Calculated properties

Calculations on the (102) surface plane of Gd2IrHg (P4/mmm, no. 123) with r2SCAN+rVV10 yield a workfunction of 3.28 eV.

Calculations on BiInSeS2 (Pnma, no. 62) with HSE06 hybrid DFT yield a theoretical E_gap of 1.97 eV.

With r2SCAN meta-GGA, we obtain for SrCaTe2 (R-3m) a crystal density of 4.54 g/cc and a cohesive energy per atom of 4.08 eV per atom.

With r2SCAN meta-GGA, we obtain for orthorhombic MgGeN2 (Pna21) a bulk modulus B_0 of 162 GPa.

With r2SCAN meta-GGA, we obtain for Fe3Pt (P-6m2, no. 187) a crystal density of 11.35 g/cc, an energy relative to competing phases of 231 meV/atom, a cohesive energy per atom of 4.90 eV per atom and a Fermi-level density of states of 0.82 per eV per atom.

Calculations on Ti5Ga3O (P63/mcm, no. 193) with r2SCAN meta-GGA yield a mean atomic volume of 14.4 Å³ per atom.

With r2SCAN meta-GGA, we obtain for AgAl4 (R-3m, no. 166) a crystal density of 4.43 g/cc, an energy relative to competing phases of 10 meV/atom, a cohesive energy per atom of 3.45 eV per atom and a Fermi-level density of states of 0.30 per eV per atom.

Calculations on MnOs (Pmma, no. 51) with r2SCAN meta-GGA yield a mean atomic volume of 13.5 Å³ per atom.

With diffusion Monte Carlo on cohesion (with LDA's fixed nodes), we obtain for CaSbO2Cl (P21/m, no. 11) an atomisation energy per atom calculated with diffusion QMC of 4.60 eV per atom.

Calculations on KFe2GeN (Cmcm, no. 63) with r2SCAN meta-GGA yield a crystal density of 4.93 g/cc, an energy relative to competing phases of 226 meV/atom, a cohesive energy per atom of 3.73 eV per atom and a Fermi-level density of states of 0.46 per eV per atom.

With HSE06 hybrid DFT, we obtain for KBaPS4 (Pnma, no. 62) a theoretical E_gap of 3.45 eV.

With r2SCAN+rVV10, we obtain for RbInTe2 (I4/mcm, no. 140) a bulk modulus B_0 of 21 GPa.

Calculations on V2SiO5 (Fddd, no. 70) with r2SCAN+U yield a net magnetic moment μ of 0.00 μB/atom.

With G0W0 with spin-orbit coupling, we obtain for spinel ZnGa2O4 (Fd-3m, no. 227) a theoretical E_gap of 4.98 eV.

Calculations on the (101) surface plane of Ti3CO (C2/c, no. 15) with r2SCAN meta-GGA yield a workfunction of 3.38 eV.

Calculations on the (110) surface of Zr6Cu7Zn16 (Fm-3m) with r2SCAN meta-GGA yield a surface energy of 1.66 J m⁻².

Calculations on the (105) surface plane of Li3SrPd (I4mm, no. 107) with r2SCAN meta-GGA yield a surface energy of 0.49 J m⁻².

Calculations on ordered GaSn0.5Si0.5S3 (Fdd2, no. 43) with r2SCAN+rVV10 yield a crystal density of 3.42 g/cc, an energy relative to competing phases of 63 meV/atom and a cohesive energy per atom of 3.97 eV per atom.

Calculations on Fe3O2(O2)3 (R-3m, no. 166) with PBEsol+DMFT at 600 K yield a magnetic-ion contribution to the states at the poorer edge of the DMFT gap (0 if there is no gap or a wide band sets it) of 0.00 %.

With r2SCAN meta-GGA, we obtain for BaNi12B6 (R-3m, no. 166) a mean atomic volume of 10.4 Å³ per atom. In experiments on it, the volume is 10.65 Å³/atom (diffraction).

With r2SCAN+DMFT at 300 K with a fixed double counting, we obtain for Fe4Ni (I4/m, no. 87) (double counting: fixed, bands: r2scan, kelvin: 300) a magnetic-ion contribution to the states at the poorer edge of the DMFT gap (0 if there is no gap or a wide band sets it) of 0.00 %.

Calculations on Nb4Co4Si7 (I4/mmm, no. 139) with r2SCAN meta-GGA yield a mean atomic volume of 12.9 Å³ per atom.

Calculations on B3 AlP with r2SCAN meta-GGA yield a formation energy from the elements of -0.75 eV per atom. Measurements on it find a formation enthalpy of -39.3 kcal/mol (298 K).

With r2SCAN+rVV10, we obtain for In4AsP3 (Amm2) a crystal density of 4.98 g/cc, an energy relative to competing phases of 4 meV/atom and a cohesive energy per atom of 3.39 eV per atom.

Calculations on the (11-2) surface plane of As4Se4 (P21/c, no. 14) with r2SCAN+rVV10 yield a surface energy of 0.20 J m⁻².

Calculations on Li2MgGeTe4 (I-4, no. 82) with r2SCAN meta-GGA yield a formation energy from the elements of -0.73 eV per atom.

With PET-OMat corrected by r2SCAN, we obtain for cubic MnZrF6 a thermal expansion anisotropy (α_max − α_min along the cell axes) from 300 K to 800 K in MD with a DFT-corrected potential of 0.0 ppm/K.

With r2SCAN meta-GGA, we obtain for CaYRuH6 (F-43m, no. 216) (remark: the crystal is unstable) a reaction energy for H2 evolution of 0.14 eV per molecule.

With r2SCAN meta-GGA, we obtain for the (001) surface of Rb2CoF4 (I4/mmm) a surface energy of 0.16 J m⁻².

With r2SCAN meta-GGA, we obtain for HfAu4 (I4/m, no. 87) a modulus of rigidity of 38.8 GPa and a tensile modulus of 108 GPa.

With r2SCAN+D4, we obtain for C4H2ON3ClF6 (P-1) a crystal density of 2.06 g/cc and an energy relative to competing phases of 301 meV/atom.

With r2SCAN meta-GGA, we obtain for LiSnCl3 (R3c, no. 161) a modulus of rigidity of 6 GPa and a tensile modulus of 16 GPa.